First-principles data

## Li2CaGeO4 [I-42m], +3% biaxial strain in the (001) plane
DFT (r2SCAN) results
average volume per atom: 11 Å^3/atom
expt.: unstrained Li2CaGeO4 (I-42m): volume 10.89 Å³/atom (diffraction)

## ScInN2 [P3m1]
DFT-PBE results
CBM effective mass: 0.21 m_e

## body-centered cubic Na
rVV10 results
density of states within about 0.2 eV of the Fermi energy: 0.443 states/eV per atom
mean Fermi velocity ⟨v_F⟩: 10.91 10⁵ m/s
free-carrier plasma energy averaged over all directions: 6.179 eV
ρ × λ (directional average): 13.55 10⁻¹⁶ Ω m²
expt.: plasma energy 5.7 eV (by fitting optical data)

## wurtzite ZnO
PET-OMAD-S (machine-learned potential) results
C44: 33.56 GPa
ν_H: 0.377
v_L (polycrystal): 5.820 km/s
polycrystalline transverse sound velocity: 2.591 km/s
Debye characteristic temperature from elastic data: 382.2 K
expt.: C44 42.47 GPa, Poisson's ratio 0.358 (hexagonal, polycrystal, 293 K), longitudinal speed of sound 6400 m/s (hexagonal, point group 6mm, single crystal, extensional mode), transverse speed of sound 2.72 km/s, Debye temperature 414 K (calorimetric, T→0 limit from published cryogenic heat capacities)

## TaWMoP₃ [P3m1]
DFT (r2SCAN) results
in-plane ρλ product: 14.61 10⁻¹⁶ Ω m²
ρ × λ parallel to the c axis: 10.55 10⁻¹⁶ Ω m²
ν_H: 0.248
v_L (polycrystal): 6.341 km/s
polycrystalline transverse sound velocity: 3.672 km/s
Debye characteristic temperature from elastic data: 493.6 K

## wurtzite ZnS [P63mc], at 7.5 GPa
DFT (r2SCAN) results
direction-averaged hole mass m_h (harmonic mean): 0.482 m_e
expt.: ZnS (P63mc) at ambient pressure: hole mass 1.4 m_e (along c, top)

## cubic NbC, ε_[110] = +1.2%, uniaxial
DFT-PBEsol results
electrical resistivity at 300 K: 19 uOhm cm
expt.: unstrained NbC (Fm-3m): resistivity 19 μΩ cm

## BeWO4 [F-43m]
DFT-PBEsol results
static dielectric constant: 4

## Hf2NbCN2 [P3m1]
PET-OMat-S (machine-learned potential) results
C44: 173.6 GPa
ν_H: 0.259
v_L (polycrystal): 6.192 km/s
polycrystalline transverse sound velocity: 3.533 km/s
Debye characteristic temperature from elastic data: 514.9 K

## C15 TaV₂ [Fd3̄m]
AM05 results
E_f: -0.1 eV atom⁻¹

## B2 LuAu
PBE+D3(BJ) results
remark: without LO-TO splitting
highest optical phonon frequency at Γ: 94 cm^-1

## BaZn₂P₂ [I4/mmm]
DFT (LDA) results
density of states within about 0.2 eV of the Fermi energy: 0.069 states/eV per atom

## cubic Laves phase ZrV₂, lattice fixed to that of ZrMo₂
DFT-PBEsol results
wavenumber of the lowest-lying optical phonon at the Brillouin zone centre (negative if imaginary): -65.19 cm^-1

## Al₂PAs [I4̄2d]
DFT-PBEsol results
bulk modulus B: 79 GPa

## chalcopyrite LiGaTe2 [I-42d], at 1 GPa
DFT (LDA) results
average volume per atom: 27 Å^3/atom

## VZrC2 [P-6m2]
PET-OMat-S (machine-learned potential) results
remark: without LO-TO splitting
highest optical phonon frequency at Γ: 706 cm^-1

## SrPb₃Te₄ [Pm3̄m]
DFT-PBE results
computed energy gap: 0.9 eV

## zincblende InP [F4̄3m], ε_[111] = +1%, uniaxial
DFT (LDA) results
remark: without LO-TO splitting
highest optical phonon frequency at Γ: 308 cm^-1
expt.: unstrained InP (zinc blende, F-43m): highest zone-centre phonon 305 cm⁻¹ (single crystal, 300 K, Raman scattering)

## pyrite FeS2 [Pa-3], at 5 GPa
DFT-PBEsol results
remark: doubtful: the gap is so narrow that the bands may be inverted
CBM effective mass: 0.33 m_e

## AlBN₂ [R3m], under biaxial strain of +3% in the (0001) plane
MS2 results
average volume per atom: 9 Å^3/atom

## halite (NaCl)
PET-OMat-S (machine-learned potential) results
average volume per atom: 23 Å^3/atom
expt.: volume 22.19 Å³/atom (diffraction)

## NbVC [P3m1]
DFT (r2SCAN) results
remark: doubtful
bare c-axis plasma frequency ω_p,c: 2.987 eV

## InGaN2 [R3m]
DFT-PBEsol results
shear modulus (VRH average): 70.04 GPa
Young's modulus (Voigt–Reuss–Hill average): 182.7 GPa
C11: 263.1 GPa
C12: 101.4 GPa
C13: 88.75 GPa

## brucite MgH₂O₂
r2SCAN+D3(BJ) results
average volume per atom: 8 Å^3/atom
expt.: volume 8.20 Å³/atom (diffraction)

## TiNb₃C₄ [Pm3̄m]
DFT-PBEsol results
D_calc: 7.236 g/cm^3
mean nearest-neighbour (NN) spacing: 2.207 Å
length of lattice vector a: 4.413 Å
mean Ti–neighbor distance (6 nearest neighbors): 2.207 Å
mean Nb–neighbor distance (6 nearest neighbors): 2.207 Å

## Zn₂SeTe [R3m]
Stillinger-Weber (force field) results
average volume per atom: 26 Å^3/atom

## SrSi [Cmcm], lattice fixed to that of BaSi
optB88-vdW results
remark: doubtful
mean Fermi velocity ⟨v_F⟩: 3.918 10⁵ m/s

## Al2BP3 [I-4m2], -0.5% uniaxial strain along [100]
PET-OMat-S (machine-learned potential) results
average volume per atom: 18 Å^3/atom

## zinc-blende ZnSe [F-43m]
PBEsol+D3(BJ) results
average volume per atom: 22 Å^3/atom
expt.: volume 22.76 Å³/atom (diffraction)

## hexagonal WC, under 7.5 GPa pressure
DFT (LDA) results
density of states within about 0.2 eV of the Fermi energy: 0.147 states/eV per atom
free-carrier plasma energy averaged over all directions: 3.508 eV
ab-plane unscreened plasma frequency: 3.569 eV
bare c-axis plasma frequency ω_p,c: 3.383 eV
ρ × λ (directional average): 23.15 10⁻¹⁶ Ω m²
in-plane ρλ product: 21.86 10⁻¹⁶ Ω m²

## Cs3Bi [Fm-3m]
DFT-PBEsol results
ν_H: 0.292

## rocksalt PbTe [Fm3̄m], +1.5% (001) biaxial strain, out-of-plane dimension fixed
DFT-PBEsol results
E_strain: 5.719 meV per atom
mean in-plane stress σ_∥ (positive = tensile): 1.761 GPa